Sr2FeTeO6 (Fm-3m) by PET-OMat-S (machine-learned potential) (remark: without LO-TO splitting) => highest-frequency Γ mode without LO–TO splitting 726 cm-1 [expt.: Sr2FeTeO6 (C2/m): highest zone-centre phonon 745 cm⁻¹ (powder, Raman)]
RuO2 (P42/mnm), +2% biaxial strain in the (001) plane by r²SCAN => density of states within about 0.2 eV of the Fermi energy 0.557 states/eV per atom
Ag2GaAlS4 (I-4), +1.6% biaxial strain in the (001) plane by PBEsol (remark: without LO-TO splitting) => highest-frequency Γ mode without LO–TO splitting 424 cm-1
GaB2P3 (P3m1) by PET-MAD-S 1.6 (machine-learned potential) => cell volume per atom 14 Å3/atom
Sr2Ti2O5Te (I422), at 2 GPa by PBEsol => cell volume per atom 15 Å3/atom
NaLiNb2O6 (R3), +3% shear strain between [0001] and [11-20] by PBE (remark: doubtful) => harmonic mean of the directional hole effective masses 2.485 m_0
TaNbGa6 (P4/mmm) by MS2 => calculated E_gap 0.0 eV
Pb2TiSnO6 (Pmm2), +1.5% biaxial strain in the (001) plane, other dimensions held by SevenNet-l3i5 (machine-learned potential) => E_strain 5.560 meV atom⁻¹, mean in-plane stress σ_∥ (positive = tensile) 4.135 GPa